Calculated properties

We ran DFT (r2SCAN) on GeSi7 [Pmm2] and found that its a is 3.866 angstrom, its lattice parameter b is 7.729 angstrom, its unit cell dimension c is 5.462 angstrom, its mass per unit volume is 2.739 g/cm³ and its mean nearest-neighbour distance is 2.358 angstrom.

When BaAu2O2 [I41/amd] is calculated with DFT (PBEsol), the K_0 is 70 GPa.

We ran DFT (LDA) on CaZrIr2 [P4/mmm] (remark: doubtful) and found that its DOS within ~0.2 eV of E_F is 0.397 states/eV per atom and its mean Fermi velocity ⟨v_F⟩ is 5.043 10⁵ m/s.

When CuPt4 [Fmmm] is calculated with WC, the DOS within ~0.4 eV of E_F is 1.293 states/eV per atom.

When alpha-GeTe [R3m] (+1% biaxial strain in the (0001) plane, other dimensions held) is calculated with DD-r2SCANH, the calculated minimum vertical band gap is 0.998 eV.

We ran hybrid DFT (HSE06) on Y2PdTe [R-3m] (remark: without LO-TO splitting) and found that its highest-frequency Γ mode without LO–TO splitting is 158 cm⁻¹.

When Cd2Ge2AsP2Sb [C2] (on the lattice of Cd2Sn2AsP2Sb) is calculated with DFT (r2SCAN), the lowest q = 0 optical phonon frequency ν_opt (minus sign if imaginary) is 54.13 cm⁻¹.

We ran DFT (PBEsol) on CoPt3 [C2/m] (+3.6% biaxial strain in the (001) plane) and found that its calculated band-gap energy is 0.00 eV.

We ran BEEF-vdW on YZrCu2 [Amm2] (on the lattice of YZrPd2) and found that its DOS within ~0.2 eV of E_F is 1.094 states/eV per atom and its mean Fermi velocity ⟨v_F⟩ is 2.001 10⁵ m/s.

We ran DD-RSH-CAM on Mg4Cl3FAt4 [I-42m] and found that its calculated minimum vertical band gap is 3.300 eV.

We ran DFT (PBEsol) on NaO [P63/mmc] (at 3 GPa) (remark: without LO-TO splitting) and found that its highest-frequency Γ mode without LO–TO splitting is 794 cm⁻¹. In experiments on NaO (P-62m) at ambient pressure, the highest zone-centre phonon is 793 cm⁻¹ (powder, Raman spectroscopy).

When rocksalt AlP is calculated with DFT (PBEsol), the average volume per atom is 16.0 Å3/atom.

When VTiSiC3 [P3m1] is calculated with HISS, the average volume per atom is 11.3 Å3/atom.

We ran hybrid DFT (HSE06) on thortveitite-type In2Si2O7 (-0.8% uniaxial strain along [010]) and found that its calculated band-gap energy is 4.74 eV.

We ran DFT (PBEsol) on Zr3Au3Cu2 [P-62m] and found that its single-crystal elastic constant C33 is 163.7 GPa, its single-crystal elastic constant C44 is 60.86 GPa, its Hill-averaged Poisson ratio is 0.349, its polycrystalline P-wave velocity is 4.278 km s⁻¹, its v_t (polycrystal) is 2.062 km s⁻¹ and its Debye temperature Θ_D from the average sound velocity is 265.6 K.

We ran hybrid DFT (HSE06) on In2TlAl2Sb5 [Imm2] and found that its calculated band-gap energy is 0.45 eV.

When Mg2In2I3BrCl2 [Fmmm] is calculated with DFT (PBEsol), the mean electronic dielectric constant ε_∞ is 5.380 and the long-wavelength index of refraction (isotropic average) is 2.320.

When V3C2 [R-3c] is calculated with hybrid DFT (HSE06), the average volume per atom is 9.9 Å3/atom.

We ran DD-RSH-CAM on TiZrSnS6 [Cm] (-0.8% biaxial strain in the (001) plane) and found that its calculated minimum vertical band gap is 1.709 eV.

When Ti2NiSi [P4/mmm] is calculated with HISS, the calculated band-gap energy is 0.00 eV.

When SnSi3 [P-4m2] (-1.5% uniaxial strain along [100]) is calculated with GW (G0W0@r2SCAN), the calculated minimum vertical band gap is 0.901 eV.

We ran PET-OMAD-S (machine-learned potential) on MgCd3Se4 [P-43m] and found that its average volume per atom is 27.6 Å3/atom.

When wurtzite GaP [P63mc] (-0.75% biaxial strain in the (11-20) plane) is calculated with DD-RSH-CAM, the calculated minimum vertical band gap is 2.155 eV. In experiments on GaP (P63mc), the band gap is 2.19 eV (nanostructure, film, 10 K, photoluminescence excitation).

When Cd2ZnS2Te [Imm2] is calculated with hybrid DFT (HSE06), the calculated band-gap energy is 1.41 eV.